Calculated properties

formula, symmetry, case, method, volume [Å³/atom], expt.
cubic Li3Bi, Fm-3m, -, DFT-PBEsol, 18.3, -
wurtzite BAs, -, [0001] axis strained uniaxially by -4.5%, DFT-PBEsol, 13.1, unstrained BAs (F-43m): volume = 13.63 Å³/atom (diffraction)
cubic MgZnSi, F-43m, -, DFT-r2SCAN, 18.6, -
orthorhombic LaGe, Pnma, -, SevenNet-l3i5 (machine-learned potential), 27.1, LaGe (Cmcm): volume = 26.46 Å³/atom (diffraction)
Tl2TeS4, I4/m, -, DFT-PBEsol, 26.6, -
tetragonal TaIrAl, I4mm, -, DFT-HSE06, 15.1, -
MgZnSSe, Pmm2, -1% biaxial strain in the (001) plane, LAK, 23.1, -
Hf3TaN4, P4/mmm, -, SCAN, 11.1, -
rhombohedral NiS, R-3m, -, DFT (LDA), 14.7, NiS (R3m): volume = 14.02 Å³/atom (diffraction)
Zr4AgCu, I422, -, DFT-r2SCAN, 20.2, -
rhombohedral SiGe, R3, pressurized to 2.5 GPa, GFN1-xTB (tight binding), 20.6, -
orthorhombic Hf6Nb2CrIn3, Cmmm, -, MACE-MPA-0 (machine-learned potential), 20.4, -